S5SnTb2 [Pbam] was studied in r2SCAN meta-GGA, where its volume equals 21 Å³/atom. Measurements on S5SnTb2 (Pbam) find a volume of 20.64 Å³/atom (293 K, diffraction).
Within r2SCAN meta-GGA, BiLiO4Pd2 [P4/nmm] is found to have a rms displacement along one axis at 298 K (Li) of 0.105 Å, a rms displacement along one axis at 298 K (Bi) of 0.081 Å, a rms displacement along one axis at 298 K (Pd) of 0.075 Å and a rms displacement along one axis at 298 K (O) of 0.086 Å.
Nb14S5 [Pnma] was studied in r2SCAN meta-GGA, where its rms displacement at 298 K (Nb, a) equals 0.060 Å, its rms displacement at 298 K (Nb, b) equals 0.062 Å, its rms displacement at 298 K (Nb, c) equals 0.062 Å, its rms displacement at 298 K (S, a) equals 0.066 Å, its rms displacement at 298 K (S, b) equals 0.063 Å and its rms displacement at 298 K (S, c) equals 0.067 Å.
K2O6P2Sr [C2/m] was studied in r2SCAN meta-GGA (remark: without LO-TO splitting), where its top optical phonon equals 1077 cm-1.